{"formula": "AuAlS2", "sg": "C2/c", "case": "(001) surface, 5.8 Å film", "xc": "PBEsol", "surface energy σ [J/m2]": 0.33}
{"formula": "rhombohedral lanthanum gallate", "case": "point defect Al_Ga, sublattice concentration 1/8", "experimental value": "undoped LaGaO3 (orthorhombic perovskite, Pnma): band gap 4.4 eV", "xc": "HSE06", "theoretical largest energy gap near the Fermi level [eV]": 5.758, "theoretical HOMO-LUMO gap [eV]": 5.758}
{"formula": "orthorhombic VIr₅", "sg": "No. 65", "case": "(100) slab, 5.7-Å-thick slab", "xc": "MACE-MPA-0 (machine-learned potential)", "surface energy σ [J/m2]": 2.96}
{"formula": "BeCdSe2", "sg": "Pmn21", "xc": "r2SCAN+SOC", "remark": "doubtful", "direction-averaged hole mass mh (harmonic mean) [mₑ]": 0.415}
{"formula": "rhombohedral GeBi₂Te₄", "sg": "No. 166", "experimental value": "band gap 0.2 eV (0 K)", "xc": "HSE06", "theoretical largest energy gap near the Fermi level [eV]": 1.058, "theoretical HOMO-LUMO gap [eV]": 1.058}
{"formula": "tetragonal LaIrAuGa₂", "sg": "No. 129", "case": "(100) slab, 8.6-Å-thick slab", "xc": "PBEsol", "work function [eV]": 3.70}
{"formula": "monoclinic SbS₂", "sg": "No. 12", "case": "freestanding sheet, layer number N = 1", "xc": "HSE06+D3", "average nearest-neighbor distance [Å]": 2.280, "thickness between the outermost atoms [Å]": 2.413, "unit-cell parameter a [Å]": 3.912, "lattice parameter b [Å]": 13.69}
{"formula": "orthorhombic MoSTe", "sg": "No. 62", "case": "point defect N_S, sublattice concentration 1/8", "xc": "r2SCAN+D3(BJ)", "remark": "doubtful: the moment doesn't fit the electron count, so bands are partly filled on this k-mesh", "cell spin magnetic moment [Bohr magnetons]": 0.556, "max. atomic spin moment ms [Bohr magnetons]": 0.083}
{"formula": "Sr2Mg5In3", "sg": "P-4m2", "case": "neutral In-on-Mg antisite (site 1 of 4), 30-atom cell", "xc": "r2SCAN", "average outward relaxation of the first-neighbor shell around the defect [Å]": -0.020, "maximum host-atom displacement [Å]": 0.040}
{"formula": "SrUSe2O8", "sg": "P-1", "case": "neutral O vacancy (site 2 of 8), 24-atom cell", "xc": "PBEsol", "cell spin magnetic moment [Bohr magnetons]": 2}
{"formula": "Li2MgIn", "sg": "Fm-3m", "case": "(110) surface, 7.0 Å film", "xc": "HSE06", "theoretical energy band gap [eV]": 0.00}
{"formula": "tetragonal FeInGaSe₄", "sg": "No. 82", "xc": "TM", "electronic DOS in a window of about ±0.4 eV centered on the Fermi energy [states/eV per atom]": 0.194, "spin polarization P close to the Fermi level [%]": -79.64, "max. atomic spin moment ms [Bohr magnetons]": 3.234}
{"formula": "hexagonal Ti₅CuSb₃", "sg": "No. 193", "case": "point defect Pb_Sb, sublattice concentration 1/12", "xc": "r2SCAN", "substitution energy E_sub [eV]": 1.16}
{"formula": "Sc4CoZnGa2", "sg": "R-3m", "case": "neutral Co-on-Zn antisite, 32-atom cell", "xc": "r2SCAN+rVV10", "electronic DOS in a window of about ±0.4 eV centered on the Fermi energy [states/eV per atom]": 0.432, "spin polarization P close to the Fermi level [%]": 0.08, "cell spin magnetic moment [Bohr magnetons]": 4.122, "max. atomic spin moment ms [Bohr magnetons]": 1.695}
{"formula": "BeZn3Te2S2", "sg": "Cmm2", "xc": "LDA", "GH [GPa]": 34.63, "E_VRH [GPa]": 89.34, "max. Γ phonon freq. (computed cell) [1/cm]": 487.4, "energy of mixing ΔE_mix (reference states: BeZn₃Te₄ and BeZn₃S₄, both in space group P4̄3m) [meV atom⁻¹]": 70.42, "isotropic Poisson ratio (VRH)": 0.290, "polycrystalline longitudinal elastic wave velocity vl [km s⁻¹]": 4.758}
{"formula": "monoclinic Ga₅AlNP₅", "sg": "No. 6", "case": "point defect In_Ga (site 4 of 5), sublattice concentration 1/10", "xc": "AM05", "theoretical largest energy gap near the Fermi level [eV]": 0.248, "theoretical HOMO-LUMO gap [eV]": 0.248}
{"formula": "orthorhombic Sc₃RuGa₂AlZn₂", "sg": "No. 38", "xc": "PBEsol", "formation enthalpy [eV per atom]": -0.52}
{"formula": "gamma-Ti3O5", "sg": "C2/c", "case": "Be substituting for O (site 1 of 3), 1 in 20", "xc": "HSE06", "substitution energy E_sub [eV]": 6.04}
{"formula": "rhombohedral ZrTa₂WC₄", "sg": "No. 160", "case": "(112̄0) slab, 4.7-Å-thick slab", "xc": "r2SCAN", "average nearest-neighbor distance [Å]": 2.137, "z_max − z_min of the slab's atomic positions [Å]": 3.217, "min. internuclear distance [Å]": 2.067}
{"formula": "monoclinic InGa₃N₂As₂", "sg": "No. 8", "case": "(010) slab, 9.0-Å-thick slab", "xc": "LDA", "CBM depth below vacuum [eV]": 4.52}
{"formula": "tetragonal PdAgSn₄", "sg": "No. 123", "case": "point defect In_Sn, sublattice concentration 1/16", "xc": "r2SCAN", "unit-cell parameter a [Å]": 4.647, "c [Å]": 6.655, "mean dopant–neighbour distance over the 10 closest atoms [Å]": 3.109, "relative change in volume per atom [%]": -0.553}
{"formula": "tetragonal TiAg₃Zn₁₂", "sg": "No. 123", "xc": "r2SCAN", "unit-cell parameter a [Å]": 3.998, "c [Å]": 14.80}
{"formula": "perovskite SrIrO3", "sg": "Pnma", "case": "(001) surface, 11.0 Å film", "experimental value": "bulk SrIrO3 (Pnma): band gap 0 eV (a metal, no gap)", "xc": "HSEsol+SOC", "theoretical energy band gap [eV]": 0.45}
{"formula": "rhombohedral Ag₁₂In₆Sn", "sg": "No. 148", "case": "neutral point defect Sn_Ag (10-fold site), supercell size: 38 atoms, reference: pure elements", "xc": "r2SCAN+D3(BJ)", "formation energy E_f [eV]": 0.18}